HfLiRbF6 [No. 149] by SCAN+rVV10 -> E_form -3.74 eV/atom
Cd5MgSTe5 [P3m1] by PBEsol -> frequency of the lowest Γ-point optical mode (negative values denote imaginary frequencies) 18.02 cm^-1
fluorite CdF2 [No. 225], -1.5% uniaxial strain along [111] by HSE06 -> computed lowest direct band-gap energy E_dir 5.687 eV [experiment: unstrained CdF2 (Fm-3m): smallest direct gap 8.7 eV]
SrSi2-type BaSi2, -2.4% biaxial strain in the (001) plane by PBEsol -> frequency of the lowest Γ-point optical mode (negative values denote imaginary frequencies) 58.35 cm^-1